{"compound": "RhCoRu2Ni2", "space_group": "#8", "system": "at 4 GPa", "method": "PBEsol", "mean atomic volume [Å³ per atom]": 11.8}
{"compound": "ScGa2", "space_group": "#63", "measured": "ScGa2 (Imma): volume 18.06 Å³/atom (diffraction)", "method": "MACE-MPA-0 (machine-learned potential)", "remark": "doubtful: it relaxed to a cell whose proportions differ from the given one's by over 8%", "mean atomic volume [Å³ per atom]": 18.4}
{"compound": "ZrNb3Si2", "space_group": "#42", "method": "PBEsol", "mean atomic volume [Å³ per atom]": 16.6}
{"compound": "CaGa4O7", "space_group": "#15", "system": "+0.5% uniaxial strain along [010]", "measured": "unstrained CaGa4O7 (C2/c): volume 13.36 Å³/atom (diffraction)", "method": "r²SCAN", "mean atomic volume [Å³ per atom]": 13.7}
{"compound": "Sn3Pb3Se5Te", "space_group": "#156", "method": "r²SCAN", "mean atomic volume [Å³ per atom]": 29.2}
{"compound": "A15 Ti3Ir", "system": "+0.75% uniaxial strain along [110]", "measured": "unstrained Ti3Ir (Pm-3n): volume 15.71 Å³/atom (diffraction)", "method": "MACE-MPA-0 (machine-learned potential)", "mean atomic volume [Å³ per atom]": 15.4}
{"compound": "ScInCr2O8", "space_group": "#164", "method": "r²SCAN", "mean atomic volume [Å³ per atom]": 15.9}
{"compound": "Na4SnP2", "space_group": "#166", "method": "MACE-MPA-0 (machine-learned potential)", "mean atomic volume [Å³ per atom]": 27.7}
{"compound": "delafossite copper aluminum oxide", "space_group": "#166", "system": "-2% uniaxial strain along [0001]", "measured": "unstrained CuAlO2 (R-3m): volume 10.04 Å³/atom (diffraction)", "method": "rigid-ion Morse (force field)", "mean atomic volume [Å³ per atom]": 9.7}
{"compound": "Hf2TaZrS8", "space_group": "#156", "method": "rVV10", "mean atomic volume [Å³ per atom]": 22.1}
{"compound": "strontium metatantalate", "space_group": "#123", "measured": "SrTa2O6 (Pnma): volume 13.12 Å³/atom (diffraction)", "method": "MACE-MPA-0 (machine-learned potential)", "mean atomic volume [Å³ per atom]": 14.1}
{"compound": "TeAsBr", "space_group": "#156", "method": "r2SCAN+D3(BJ)", "mean atomic volume [Å³ per atom]": 28.7}